Calculated properties

In the lab, CdTiO3 (Pnma) shows a band gap of 2.8 eV (powder, diffuse reflectance). We ran r2SCAN on perovskite CdTiO3 (Pnma) and found that its calculated energy gap is 2.61 eV.
When SrPbI4 (P2/c) is calculated with DD-r2SCANH with spin-orbit coupling, the calculated energy gap is 3.33 eV.
In the lab, GaO(OH) (Pnma) shows a formation enthalpy of -705.1 kJ/mol (powder, from solubility measurements and heat-capacity entropy). We ran r2SCAN+rVV10 on beta-GaO(OH) and found that its enthalpy of formation is -1.77 eV atom⁻¹.
When KBaBi2O6 (Fm-3m) is calculated with r2SCAN, the energy width ΔE of the transparent range above the lowest plasmon resonance is 0.36 eV, the spectral width of the hyperbolic region is 0.00 eV, the CIE 1976 a,b chroma is 10, the L* is 35, the a* (+ red, − green) is -7 and the CIELAB yellow-blue coordinate b* is -7.
When Ca3MgCd4Zn2 (P4/mbm) is calculated with PBEsol, the mean atomic volume is 22.7 A^3/atom.
We ran r2SCAN on K4SrSi3O9 (Ama2) and found that its enthalpy of formation is -2.77 eV atom⁻¹.
We ran HSE06 on RbCO2Cl (C2/m) and found that its mean atomic volume is 27.8 A^3/atom.
When BaPt2O4 (Pnma) is calculated with r2SCAN, the calculated density is 8.86 g/cm³, the signed distance to the hull of all other phases (positive above) is 37 meV per atom and the cohesive energy Ec is 4.89 eV atom⁻¹.